{"formula": "CsLiPtF6", "sg": "P312", "xc": "PBEsol", "low-frequency dielectric constant": 5}
{"formula": "rhombohedral Ta2CoAl3", "sg": "R-3m", "case": "at a pressure of 7.5 GPa", "xc": "r2SCAN", "V/N [Å³ per atom]": 14}
{"formula": "monoclinic Mg2HfO4", "sg": "C2/m", "case": "biaxially strained by -1.5% in the (100) plane", "xc": "SevenNet-l3i5 (machine-learned potential)", "V/N [Å³ per atom]": 13}
{"formula": "θ-Al2O3", "sg": "C2/m", "case": "-0.5% uniaxial strain along [010]", "experimental value": "unstrained Al2O3 (θ, C2/m): band gap = 7.4 eV", "xc": "MS-B86bl", "theoretical bandgap energy [eV]": 5.1}
{"formula": "trigonal La6Cu2SiGeSe14", "sg": "P3", "case": "uniaxial strain ε = -1.2% along [1-100]", "xc": "HSE06", "theoretical Eg^dir [eV]": 2.462, "strain energy [meV/atom]": 0.915, "uniaxial normal stress (compression negative) [GPa]": -0.912}
{"formula": "Li3InAl2S6", "sg": "I-4", "xc": "DD-r2SCANH", "theoretical Eg^dir [eV]": 5.156}
{"formula": "Na2InAlSeS3", "sg": "P1", "xc": "r2SCAN", "mass per unit volume [g/cc]": 2.977, "mean NN distance [Å]": 2.428, "lattice parameter a [Å]": 6.420, "lattice constant b [Å]": 6.494, "c-axis length [Å]": 6.605, "⟨d⟩ from the Na site to its 4 NNs [Å]": 2.810}
{"formula": "tetragonal BaPt2In2", "sg": "I4/mmm", "xc": "r2SCAN", "ρλ along the c-axis [10⁻¹⁶ Ω m²]": 19.36}
{"formula": "rhombohedral Lu2YAlO6", "sg": "R-3", "xc": "PBEsol", "remark": "without LO-TO splitting", "top zone-centre optical mode [cm-1]": 654}
{"formula": "tetragonal AgHg2GaO4", "sg": "I-42m", "xc": "LAK", "theoretical bandgap energy [eV]": 0.0}
{"formula": "pyrochlore indium germanate", "xc": "r2SCAN", "min. optical phonon freq. at Γ (imag. as negative) [cm-1]": 52.29}
{"formula": "BaCaF2", "sg": "R-3m", "xc": "PBEsol", "theoretical bandgap energy [eV]": 0.0}
{"formula": "hexagonal CuAg4In3", "sg": "P-6m2", "xc": "r2SCAN+SOC", "remark": "doubtful", "electronic density of states near the Fermi level (within about 0.2 eV) [states/eV per atom]": 0.372}
{"formula": "trigonal V4Au2CN", "sg": "P-3m1", "xc": "PBEsol", "electrical resistivity at 300 K [uOhm cm]": 20}
{"formula": "monoclinic dicopper tin trisulfide", "case": "uniaxial strain ε = +1% along [001]", "experimental value": "Cu2SnS3 (Cc): a = 6.66, b = 11.54, c = 6.66 Å (powder, XRD, on the paper's own axes); unstrained Cu2SnS3 (monoclinic, Cc): density = 4.708 g/cm³ (X-ray density)", "xc": "PBEsol", "lattice parameter a [Å]": 6.600, "lattice constant b [Å]": 11.36, "c-axis length [Å]": 6.682, "mass per unit volume [g/cc]": 4.830, "mean NN distance [Å]": 2.296, "minimum first-shell coordination distance d_min of S [Å]": 2.267}
{"formula": "LuScTi4Co6", "sg": "I4/mmm", "case": "at 5 GPa", "xc": "PBEsol", "remark": "without LO-TO splitting", "top zone-centre optical mode [cm-1]": 308}